| Formula | Space group | Case | measured | Method | Remark | Result |
|---|---|---|---|---|---|---|
| (110) tetragonal HfTi₃C₂N₂ surface | #99 | slab thickness = 8.7 Å | - | HISS | - | theoretical bandgap 0.00 eV |
| SrPdTe | P-6m2 | (11-20) surface, 9.2 Å film | - | DFT-HSE06 | - | ionization potential (IP) 4.09 eV |
| epsilon-FeSi | - | Ir substitutional on Si, doped with 25% iridium | - | BLYP | doubtful: the moment doesn't fit the electron count, so bands are partly filled on this k-mesh | theoretical electronic gap between occupied and empty levels 0.000 eV |
| monoclinic CsUO₃Cl | #11 | - | volume 22.59 Å³/atom (296 K, diffraction) | DFT-r2SCAN | - | cell volume per atom 23.1 A^3/atom |